Q: What does HSE03 give for ZrRuN₂ (R3̄m, No. 166)?
A: The computed energy gap is 1.4 eV.

In experiments on Si0.5Ge0.5 (alloy, amorphous), the optical gap is 1.45 eV (film, hydrogenated a-Si,Ge:H, about 50 at.% Ge, glow discharge, Tauc plot).
Task: estimate the HSE06 result for the (11-20) surface of wurtzite SiGe (P63mc) (11.9 Å film, hydrogen-capped).
Answer: computed energy gap 1.8 eV

Task: estimate the PBEsol result for a sheet of Ta₃NbC₂S₄.
Answer: computed energy gap 0.0 eV

Q: What does PBE0@PBE give for the (010) surface of Al2GeSiO7 (Cm) (11.8 Å film)?
A: The computed energy gap is 5.6 eV.

Experiment gives bulk SiC (4H, P63mc) a band gap of 3.26 eV (indirect).
Q: What does PBE give for 4H-SiC (101̄0) (P6₃mc, No. 186) (slab thickness 10.7 Å, H-passivated)?
A: The computed energy gap is 2.6 eV.

Task: estimate the PBE result for NaBiO₂ (001) (C2/c, No. 15) (7.2 Å thick).
Answer: computed energy gap 1.4 eV

Task: estimate the HSEsol result for a sheet of Sb₄SeTe₅ (P2/m, No. 10) (3 layers thick).
Answer: computed energy gap 0.5 eV

Experimentally, bulk Sb2SeTe2 (R-3m) has a band gap of 0.34 eV (296 K, optical transmission).
Task: estimate the HSE06 result for a sheet of tetradymite-type Sb2SeTe2 (R-3m) (1 layer).
Answer: computed energy gap 1.0 eV

Experimentally, Mg0.5Zn0.5O (alloy) has a band gap of 4.5 eV (film, metastable solid solution).
Task: estimate the HSE06@PBE result for MgZnO₂ (P3m1, No. 156).
Answer: computed energy gap 3.6 eV

In the lab, GaTe0.5Se0.5 (alloy, monoclinic, C2/m) shows a band gap of 1.8 eV (nanostructure, photoluminescence).
Task: estimate the HSE06@PBE result for Ga2TeSe (P63mc).
Answer: computed energy gap 1.1 eV

Task: estimate the revPBE result for Ba₄HfZrSn₂O₁₂ (I4/mmm, No. 139).
Answer: computed energy gap 2.0 eV

Q: What does revPBE give for CrMoO6 (P4cc) (remark: doubtful: so small a gap may close between the k-points)?
A: The computed energy gap is 0.1 eV.

When InP (P63mc) is measured, the band gap is 1.42 eV (nanostructure, 300 K, photoluminescence).
Q: What does PBEsol give for wurtzite InP (112̄0) (P6₃mc, No. 186) (14.7 Å thick)?
A: The computed energy gap is 1.0 eV.

Task: estimate the r2SCAN result for Lu₂TaNbO₈ (Immm, No. 71).
Answer: computed energy gap 2.8 eV

Q: What does PBE give for a (11-20) film of InN (approximately 7 Å thick, with Al on the outermost In sites)?
A: The computed energy gap is 1.1 eV.

Q: What does HSE06 give for NiGaS2Br2 (Pmm2)?
A: The computed energy gap is 0.0 eV.

Task: estimate the PBEsol result for L10 CoNi (110) (10.3 Å thick).
Answer: computed energy gap 0.0 eV

Task: estimate the rev-vdW-DF2 result for a sheet of GeSb2Se4 (R3m) (1 layer) (remark: doubtful: the gap is so narrow that the bands may be crossed or inverted).
Answer: computed energy gap 0.1 eV

Q: What does PBEsol give for a (001) film of NbH (approximately 8 Å thick, with F on the outermost H sites)?
A: The computed energy gap is 0.0 eV.

Measurements on LaAlO3 (amorphous) find a band gap of 5.6 eV.
Task: estimate the HSE06@PBE result for cubic perovskite LaAlO₃.
Answer: computed energy gap 5.2 eV

Task: estimate the HSE06 result for Pb₂STe (112̄0) (R3̄m, No. 166) (8.7 Å thick).
Answer: computed energy gap 1.6 eV

Q: What does LDA give for CsNa₃O₂ (100) (C2/m, No. 12) (13.4 Å thick)?
A: The computed energy gap is 1.3 eV.

When bulk GeO2 (rutile, P42/mnm) is measured, the band gap is 4.68 eV.
Task: estimate the HSE06@PBE result for α-cristobalite GeO₂ (001) (7.3 Å thick).
Answer: computed energy gap 3.9 eV

Experiment gives bulk AlAs (zincblende, F-43m) a band gap of 2.23 eV (0 K).
Task: estimate the HSE06@PBE result for AlAs (110) (6.1 Å thick).
Answer: computed energy gap 1.0 eV